First-principles data

We ran GGA-PBE on Mg substituting for Ti in HfTiSi4 (F222) (1 in 6) and found that its lattice constant a is 4.944 angstrom, its b lattice parameter is 8.488 angstrom, its cell length c is 8.825 angstrom, its average distance from the impurity site to the 10 nearest atoms is 2.859 angstrom and its ΔV_atom/V_atom is 1.149 %.
When C substituting for N (site 1 of 2) in Ti2N2O (Cc) (8.33% C) is calculated with mBJ, the net spin magnetic moment per cell is 1 μB and the maximum atom-resolved spin moment is 0.354 μB.
When a 2D sheet of PtTiSe2Te2 (Cm, No. 8) (1L) is calculated with rev-vdW-DF2 (remark: doubtful), the E_vac − E_VBM is 4.9 eV.
We ran optB88-vdW on a sheet of NbSnS4 (P2/m) (3 layers) and found that its calculated band gap is 0.0 eV.
We ran PBE+D3 on Ga4P2AsSb(11-20) (R3m, No. 160) (8.1-Å-thick slab) and found that its electron affinity χ is 3.8 eV.
When InBAsP (I212121, No. 24) is calculated with MACE-MPA-0 (machine-learned potential), the longitudinal wave velocity of the polycrystalline aggregate is 4.449 km/s, the polycrystalline transverse sound velocity is 2.147 km/s and the θD^el is 267.2 K.
When the (11-20) surface of FeCoPt (P3m1) (6.6 Å film) is calculated with GGA-PBEsol, the magnetic moment per atom is 1.7 μ_B/atom.
We ran PET-OMAD-S (machine-learned potential) on Pd2Pt3 (C2/m, No. 12) (remark: without LO-TO splitting) and found that its top zone-centre optical mode is 205 cm^-1.
We ran GGA-PBEsol on a (11-20) slab of yttrium diboride (approximately 12 Å thick, with Hf on the outermost Y sites) and found that its work function is 4.2 eV.
When Ga5Sb2P2As (Pm, No. 6) is calculated with revPBE (remark: doubtful: it includes the strain energy of another functional's geometry), the E_form is -0.2 eV/atom.
When SnAu2Te3 (Imm2, No. 44) is calculated with PET-OMAD-S (machine-learned potential), the average volume per atom is 32 A^3/atom.
When a neutral Cu-on-Ge antisite in Cu2ZnGeSe4 (I-4) (32-atom cell, from the pure elements) is calculated with MACE-MPA-0 (machine-learned potential), the E_f is 0.7 eV.
When GaAlAsSb (Pm, No. 6) is calculated with GGA-PBE, the density ρ is 4.532 g/cm³, the mean NN distance is 2.542 angstrom, the lattice constant a is 7.327 angstrom, the b lattice parameter is 4.239 angstrom, the cell length c is 7.337 angstrom and the lattice angle β of the conventional cell is 109.3 deg.
When chalcopyrite copper indium selenide(1 1 0) (I-42d, No. 122) (6.1-Å-thick slab) is calculated with GGA-PBE, the E_vac − E_VBM is 5.3 eV. Measurements on CuInSe2 (I-42d) find an ionisation energy of 5.65 eV (single crystal, (011) face, photoelectron spectroscopy).
We ran r²SCAN on Al_Hg in HgCd3S4 (Amm2, No. 38) (1/4 substitution) (remark: doubtful) and found that its ΔE_sub is -1.6 eV.
We ran GGA-PBEsol on the (11-20) surface of Al2O3 (R-3) (7.2 Å film) and found that its surface energy is 1.9 J/m^2. Experimentally, Al2O3 (phase not stated) has a mean surface energy of 0.9 J/m².
When Ga_Si (next to 4 Sn) in Sn2GeSi5 (R3m, No. 160) (dopant: Ga, 5%) is calculated with GGA-PBEsol, the near-Fermi-level density of states (DOS, window half-width ≈ 0.4 eV) is 0.106 states/eV per atom.
We ran GGA-PBEsol on Fe2SeTe(1 0 0) (Pmmn, No. 59) (3.9-Å-thick slab) and found that its mean NN distance is 2.390 angstrom, its geometric slab thickness excluding atomic radii is 2.892 angstrom and its minimum nearest-neighbour distance is 2.321 angstrom.
When Te_Se in VWS3Se (P3m1, No. 156) (1/4 substitution) is calculated with PBE+D3(BJ), the near-Fermi-level density of states (DOS, window half-width ≈ 0.4 eV) is 0.303 states/eV per atom, the spin polarization near EF is -18.97 %, the net spin magnetic moment per cell is 3.21 μB and the maximum atom-resolved spin moment is 0.629 μB.
We ran r²SCAN on lutecium(11-20) (P63/mmc, No. 194) (5.2-Å-thick slab) and found that its near-Fermi-level density of states (DOS, window half-width ≈ 0.2 eV) is 1.834 states/eV per atom.
When a 2D sheet of Cd3MgI8 is calculated with revTPSS (remark: doubtful: it includes the strain energy of another functional's geometry), the E_form is -0.8 eV/atom.
When NbTiSi4 (F222, No. 22) is calculated with PET-OMAD-S (machine-learned potential), the lowest ω_opt(Γ) (< 0 if imaginary) is 177.9 cm^-1.
We ran PET-OMat-S (machine-learned potential) on the (0001) surface of Ga (R-3m) (6.1 Å film) and found that its surface energy is 0.4 J/m^2. In the lab, Ga (Cmce) shows a mean surface energy of 0.767 J/m² (283 to 293 K).
When HfZrO4 (P-4m2) is calculated with GGA-PBE, the static k value is 116. In the lab, Hf0.5Zr0.5O2 (alloy, mixed orthorhombic/tetragonal) shows a static permittivity of 36 (298 K, 10 nm ALD film, oxygen-rich (10 s ozone dose), 1 kHz, zero bias, small-signal capacitance).
We ran GGA-PBEsol on L10 NiCu(1 1 0) (5.2-Å-thick slab) and found that its surface energy is 2.3 J/m^2.
We ran GGA-PBEsol on PdCo(11-20) (P-6m2, No. 187) (9.3-Å-thick slab) and found that its mean NN distance is 2.435 angstrom, its geometric slab thickness excluding atomic radii is 8.100 angstrom and its minimum nearest-neighbour distance is 2.294 angstrom.
When molybdenum(0 0 1) (7.8-Å-thick slab) is calculated with r²SCAN, the near-Fermi-level density of states (DOS, window half-width ≈ 0.2 eV) is 1.308 states/eV per atom.
When the (001) surface of diamond-cubic Ge (Fd-3m) (17.1 Å film, hydrogen-capped) is calculated with GGA-PBE, the electron affinity χ is 4.1 eV.
When monoclinic GaAlO3(1 0 0) (C2/m, No. 12) (15.7-Å-thick slab) is calculated with HSE06@PBE, the E_vac − E_VBM is 8.1 eV.
We ran LDA on TiNbO4 (Cmmm) and found that its lattice constant a is 6.555 angstrom, its b lattice parameter is 6.675 angstrom, its cell length c is 2.938 angstrom, its density ρ is 5.290 g/cm³, its mean NN distance is 1.967 angstrom and its minimum nearest-neighbour distance is 1.958 angstrom.
We ran r²SCAN on V substituting for Hf (4-fold site) in Hf2SnSiO8 (I-4m2) (1 in 4) and found that its net spin magnetic moment per cell is 1 μB and its maximum atom-resolved spin moment is 1.112 μB.
We ran WC on N_O (4-fold site) in Al3InO6 (R3, No. 146) (dopant: N, 16.7%) and found that its net spin magnetic moment per cell is 1 μB and its maximum atom-resolved spin moment is 0.540 μB.